First-principles data

AlCOSc (P6₃mc, hexagonal), -0.8% uniaxial strain along [1-100]
functional: PET-MAD-S 1.6 (machine-learned potential)
average lattice thermal conductivity at 300 K: 25.85 W/m-K
phonon thermal conductivity perpendicular to the c-axis at 300 K: 27.43 W/m-K
c-axis κ_lat at 300 K: 22.68 W/m-K
direction-averaged lattice contribution to the thermal conductivity at 300 K with every element isotopically pure: 25.87 W/m-K

AlBN₂ (Pmn2₁, orthorhombic), -0.5% biaxial strain in the (001) plane
functional: PET-MAD-S 1.6+D3(BJ) (machine-learned potential)
average lattice thermal conductivity at 300 K: 78.15 W/m-K
direction-averaged lattice contribution to the thermal conductivity at 300 K with every element isotopically pure: 79.83 W/m-K

AsGa₄N₂P (I4̄, tetragonal)
functional: PET-OMat-S (machine-learned potential)
average lattice thermal conductivity at 300 K: 38.03 W/m-K
phonon thermal conductivity perpendicular to the c-axis at 300 K: 39.52 W/m-K
c-axis κ_lat at 300 K: 35.06 W/m-K
direction-averaged lattice contribution to the thermal conductivity at 300 K with every element isotopically pure: 39.23 W/m-K

chalcostibite copper antimony disulphide (Pnma, orthorhombic), at 4 GPa
functional: PET-OMat-S (machine-learned potential)
average lattice thermal conductivity at 300 K: 3.284 W/m-K
direction-averaged lattice contribution to the thermal conductivity at 300 K with every element isotopically pure: 3.297 W/m-K
lab value: CuSbS2 (Pnma) at ambient pressure: thermal conductivity 1.5 W/(m K) (300 K)

Ba4TeS3 (Pm-3m)
functional: DFT-r2SCAN
average lattice thermal conductivity at 300 K: 2.978 W/m-K
direction-averaged lattice contribution to the thermal conductivity at 300 K with every element isotopically pure: 2.989 W/m-K

rock-salt calcium monoselenide (Fm3̄m, cubic)
functional: DFT-PBEsol
average lattice thermal conductivity at 300 K: 15.18 W/m-K
direction-averaged lattice contribution to the thermal conductivity at 300 K with every element isotopically pure: 16.54 W/m-K

GaAl2BN4 (I-4), at 4 GPa
functional: PET-OMat-S (machine-learned potential)
average lattice thermal conductivity at 300 K: 62.27 W/m-K
phonon thermal conductivity perpendicular to the c-axis at 300 K: 66.73 W/m-K
c-axis κ_lat at 300 K: 53.33 W/m-K
direction-averaged lattice contribution to the thermal conductivity at 300 K with every element isotopically pure: 66.17 W/m-K

Mg₂O₃Zn (Cmc2₁, orthorhombic)
functional: PET-OMAD-S (machine-learned potential)
average lattice thermal conductivity at 300 K: 23.58 W/m-K
direction-averaged lattice contribution to the thermal conductivity at 300 K with every element isotopically pure: 24.99 W/m-K